DFT results

crystal, space group, system, functional, remark, result, expt.
AsLa₄Se₇, "P4̄m2, tetragonal", -, SevenNet-0 (machine-learned potential), without LO-TO splitting, maximum zone-center phonon frequency (no LO-TO splitting) 151 cm⁻¹, -
corundum-type In₂O₃, -, "+1.5% shear, axes [0001] and [11̄00]", DFT-HSE06, doubtful: the differences between the cells may be largely numerical noise or rounding, electron effective mass 0.20 m0, "unstrained In2O3 (cubic, Ia-3): electron mass = 0.3 m_e"
beta-InSe, "P6₃/mmc, hexagonal", "+3.38% shear, axes [112̄0] and [11̄00]", B3LYP, -, theoretical minimum direct band gap 1.523 eV, "unstrained InSe (P63/mmc): band gap = 1.27 eV (300 K, optical absorption)"
LaMgPS, "R3̄m, rhombohedral", -, B3PW91, -, theoretical bandgap energy 2.47 eV, -
intermetallic UCuBi₂, "P4/nmm, tetragonal", -, DFT-PBEsol, not the ground state, net magnetization 0.60 μB/atom, -
1T-VTe2, P-3m1, +1% uniaxial strain along [0001], rev-vdW-DF2+SOC, -, net magnetization 0.25 μB/atom, -
intermetallic SrLi₂Pt, "Cmcm, orthorhombic", -, PET-OMat-S (machine-learned potential), -, K_0 31 GPa, -
Zr3Ru3Si2Ge, P-62m, P-62m order with 42% unlike pairs, PET-OMAD-S (machine-learned potential), -, ΔH_f -0.95 eV per atom, -